Simulation summary

* Li2MnO2 [P-3m1]: SevenNet-l3i5 (machine-learned potential) (remark: without LO-TO splitting) top zone-centre optical mode 539 cm^-1
* half-Heusler TiCoSb [F-43m], at 4 GPa: MACE-MPA-0 (machine-learned potential) (remark: without LO-TO splitting) top zone-centre optical mode 242 cm^-1 [experiment: TiCoSb (half-Heusler, F-43m) at ambient pressure: highest zone-centre phonon = 264 cm⁻¹ (300 K, Raman spectroscopy)]
* t-HfO₂, +2% uniaxial strain along [001]: DFT (PBEsol) (remark: without LO-TO splitting) top zone-centre optical mode 678 cm^-1 [experiment: unstrained HfO2 (P21/c): highest zone-centre phonon = 773 cm⁻¹ (Raman scattering)]
* RuAl2 [I4/mmm]: DFT (PBEsol) (remark: without LO-TO splitting) top zone-centre optical mode 450 cm^-1
* NbSSe, free-standing 2D crystal, on the lattice of MoSSe: DFT (PBE) (remark: without LO-TO splitting) top zone-centre optical mode 389 cm^-1
* Ca₄BiI₅ (calcium bismuth iodide) [I4/mmm, tetragonal]: PET-OMAD-S+D3(BJ) (machine-learned potential) (remark: without LO-TO splitting) top zone-centre optical mode 205 cm^-1
* trigonal Te [P3121], -1.5% uniaxial strain along [11-20]: DFT (PBEsol) (remark: without LO-TO splitting) top zone-centre optical mode 125 cm^-1 [experiment: unstrained Te (crystalline tellurium, P3121): highest zone-centre phonon = 142 cm⁻¹ (Raman scattering)]
* cristobalite-type GeO₂ [P4₁2₁2, tetragonal]: PET-OMAD-S (machine-learned potential) (remark: without LO-TO splitting) top zone-centre optical mode 903 cm^-1 [experiment: GeO2 (rutile, P42/mnm): highest zone-centre phonon = 870 cm⁻¹ (single crystal, B2g, Raman)]